Calculated properties

Formula, Symmetry, System, Functional, Remark, Result, experimental value
palladium silicide, "P31m, #157", "substitutional As on the Pd site (4-fold site), substitution level 1/18", TM, doubtful: it relaxed to a cell whose proportions differ from the given one's by over 8%, substitutional energy 2.97 eV, -
Al3Ga2N5, "Imm2, #44", "substitutional Sn on the Al site (site 2 of 2), substitution level 1/15", HSE06, doubtful: it includes the strain energy of another functional's geometry, substitutional energy 5.80 eV, -
dicobalt carbide, "Pnnm, #58", -, r2SCAN, -, lattice parameter a 4.329 Å; cell length b 4.323 Å; lattice parameter c 2.859 Å; density 8.062 g cm⁻³; ⟨dNN⟩ 1.885 Å; avg. distance from C to its 6 NNs 1.887 Å, "a = 4.447, b = 4.371, c = 2.897 Å (X-ray powder diffraction, on the paper's own axes), density 7.76 g/cm³"
TiSi4C5, Cm, "neutral Si vacancy (site 4 of 4), 30-atom cell", r2SCAN, -, average nearest-neighbor outward relaxation at the defect site 0.235 Å; maximum host-atom displacement 0.287 Å, -